{"formula": "hexagonal Ba3La2Si3", "sg": "P6_3/mcm, No. 193", "xc": "r2SCAN", "formation energy from the elements [eV atom⁻¹]": -0.43}
{"formula": "monoclinic AlBiO3", "sg": "Cm, No. 8", "xc": "optB86b-vdW", "formation energy from the elements [eV atom⁻¹]": -2.26}
{"formula": "triclinic F2Hg9O8", "sg": "P-1, No. 2", "xc": "r2SCAN+D4", "formation energy from the elements [eV atom⁻¹]": -0.60}
{"formula": "orthorhombic perovskite CrLaO3", "xc": "HSE06", "mean atomic volume [A^3/atom]": 11.7, "observed": "volume = 11.76 Å³/atom (293 K, diffraction)"}
{"formula": "tetragonal CeCo9Si4", "sg": "I4/mcm, No. 140", "xc": "r2SCAN", "remark": "the magnetic order is undecided", "largest atomic magnetic moment [μB]": 1.71, "spontaneous magnetization [T]": 0.75, "absolute value of the spin polarization at EF [%]": 52}
{"formula": "Rb2Na3TlO4", "sg": "P21/m", "xc": "r2SCAN", "magnetization M [μ_B/atom]": 0.00}
{"formula": "orthorhombic Sb2Se3", "xc": "PBE", "formation energy from the elements [eV atom⁻¹]": -0.26, "observed": "formation enthalpy = -127.6 kJ/mol (orthorhombic, 298 K)"}
{"formula": "orthorhombic Cs2Pd3S4", "sg": "Fmmm, No. 69", "xc": "r2SCAN+rVV10", "formation energy from the elements [eV atom⁻¹]": -0.90}
{"formula": "KMnOF2", "sg": "I4/mcm", "xc": "r2SCAN", "formation energy from the elements [eV atom⁻¹]": -2.65}
{"formula": "YNiZn", "sg": "P63/mmc", "xc": "r2SCAN", "formation energy with respect to competing phases [meV/atom]": 44, "electronic density of states at the Fermi level N(EF) [per eV per atom]": 0.63}
{"formula": "RbPbCl3", "sg": "Pnma", "xc": "r2SCAN+rVV10", "formation energy from the elements [eV atom⁻¹]": -1.79}
{"formula": "monoclinic P2S8", "sg": "C2/c, No. 15", "xc": "r2SCAN+D4", "calculated bandgap energy [eV]": 1.74}
{"formula": "orthorhombic Cl3KV", "sg": "Pnma, No. 62", "xc": "r2SCAN+U+rVV10", "largest atomic magnetic moment [μB]": 2.43, "spontaneous magnetization [T]": 0.00, "energy gain of the FM state over the most stable alternative spin configuration [meV per magnetic atom]": -100}
{"formula": "HgCdTe2", "sg": "P-4m2", "xc": "HSE06", "calculated lowest direct bandgap [eV]": 0.72}
{"formula": "trigonal Li2S2V", "sg": "P-3m1, No. 164", "xc": "r2SCAN+rVV10", "magnetization M [μ_B/atom]": 0.00}
{"formula": "tetragonal In3MgSr", "sg": "I-4m2, No. 119", "xc": "r2SCAN", "magnetization M [μ_B/atom]": 0.00}
{"formula": "BPN2F2", "sg": "Pc", "xc": "optB86b-vdW", "magnetization M [μ_B/atom]": 0.00}
{"formula": "monoclinic Co4La4O11", "sg": "Pm, No. 6", "xc": "r2SCAN+U", "D_calc [g/cm3]": 6.69, "formation energy with respect to competing phases [meV/atom]": 49}
{"formula": "tetragonal MgMnSn", "sg": "P4/nmm, No. 129", "xc": "r2SCAN", "D_calc [g/cm3]": 5.23, "formation energy with respect to competing phases [meV/atom]": -6, "cohesive energy (E_coh) [eV atom⁻¹]": 2.90, "electronic density of states at the Fermi level N(EF) [per eV per atom]": 0.35}
{"formula": "monoclinic HfO4Ti", "sg": "P2/c, No. 13", "xc": "PBE", "formation energy from the elements [eV atom⁻¹]": -3.23, "observed": "HfO4Ti (orthorhombic alpha-PbO2 type, disordered, Pbcn): formation enthalpy = -2034 kJ/mol (powder, 298 K, oxide-melt solution calorimetry with tabulated oxide enthalpies)"}
{"formula": "monoclinic C4Cl6N2", "sg": "C2/m, No. 12", "xc": "r2SCAN+D4", "mean atomic volume [A^3/atom]": 25.1}
{"formula": "orthorhombic Ge2LiMnO6", "sg": "Pmna, No. 53", "xc": "r2SCAN+U+rVV10", "formation energy with respect to competing phases [meV/atom]": 58}
{"formula": "rhombohedral Br2La2N", "sg": "R-3m, No. 166", "xc": "r2SCAN+rVV10", "mean atomic volume [A^3/atom]": 26.2}
{"formula": "monoclinic F7LiNiV", "sg": "C2, No. 5", "xc": "r2SCAN+U", "calculated bandgap energy [eV]": 0.86}